r2SCAN predicts that NbRaO3 (#194) has a V/N of 15 A^3/atom.
HSEsol gives ordered CdAs0.5P0.5 (#14) a V/N of 22 A^3/atom.
r2SCANh predicts that zinc tungstate (#12) has a V/N of 13 A^3/atom. In the lab, ZnWO4 (P2/c) shows a volume of 11.03 Å³/atom (diffraction).
r2SCAN predicts that Cr3Fe2O12 (#14) has a V/N of 14 A^3/atom.